According to r²SCAN, Pd2NiIn4 (R-3m) (remark: doubtful: two programs disagree under PBEsol) has an atomic volume of 20 Å³ per atom. At the HSE level, Ba2Ca4HfO8 (I4/mmm) (remark: doubtful: the cell and its end members may not have kept one structure) shows a mixing enthalpy with respect to Fm-3m Ba6HfO8 and Fm-3m Ca6HfO8 of 139.8 meV atom⁻¹. At the HSE level, half-Heusler ScRhTe (ε_biax = +2.25% in the (001) plane) shows a calculated Eg^dir of 0.799 eV, a strain energy of 12.29 meV atom⁻¹ and a direction-averaged in-plane stress σip (positive for tension) of 4.199 GPa. According to r²SCAN, BeZnGe2N4 (I-4) has a static relative permittivity of 10. According to r²SCAN, MnNi2Ga (Fm-3m) (remark: without LO-TO splitting) has a highest optical phonon frequency at Γ of 264 cm-1. According to GGA-PBEsol, MgAuCuGa (F-43m) has an atomic volume of 15 Å³ per atom. At the MACE-MPA-0+D3(BJ) (machine-learned potential) level, Al2BP3 (I-4m2) (shear strain of +6.75% between the [110] and [001] directions) shows a strain energy of 14.16 meV atom⁻¹ and a shear stress τ of 3.955 GPa. According to r²SCAN, SiGe8C (R3m) (remark: without LO-TO splitting) has a highest optical phonon frequency at Γ of 639 cm-1. According to GGA-PBEsol, TiTaCu2Ge4 (P4mm) has a N(E) within ~0.2 eV of EF of 0.202 states/eV per atom, a GH of 90.54 GPa, a modulus of elasticity (Hill average) of 225.6 GPa, an elastic stiffness c11 of 248.2 GPa, an elastic stiffness c12 of 109.3 GPa and an elastic stiffness c13 of 99.10 GPa. According to r²SCAN, CaZr2SO8 (Cmmm) has a calculated Eg^dir of 2.600 eV. At the r²SCAN level, Ca2PF (Pmmn) ((001) biaxial strain, ε∥ = +3%, ε⊥ = 0) shows a strain energy of 16.31 meV atom⁻¹ and a direction-averaged in-plane stress σip (positive for tension) of 3.834 GPa. According to HISS, VNb2 (I4/mmm) has a calculated band gap of 0.0 eV. At the MN12-SX level, Ca3Sc2O6 (I4/mmm) (at 6 GPa) shows a calculated Eg^dir of 4.327 eV. At the r²SCAN level, zinc-blende ZnTe (shear strain of +3% between the [001] and [110] directions) shows a mean nearest-neighbour distance of 2.634 Å, a shortest bond length from Zn to its first coordination sphere of 2.634 Å and a distance from zinc to the furthest atom in its first coordination sphere of 2.661 Å. At the GGA-PBEsol level, rutile PbO2 (ε_biax = +1.2% in the (100) plane) (remark: without LO-TO splitting) shows a highest optical phonon frequency at Γ of 609 cm-1. Experiment gives unstrained PbO2 (P42/mnm) a highest zone-centre phonon of 653 cm⁻¹ (Raman). At the GGA-PBEsol level, α-Ta (shear strain of +4.5% between the [110] and [001] directions) (remark: doubtful) shows a strain energy of 9.341 meV atom⁻¹.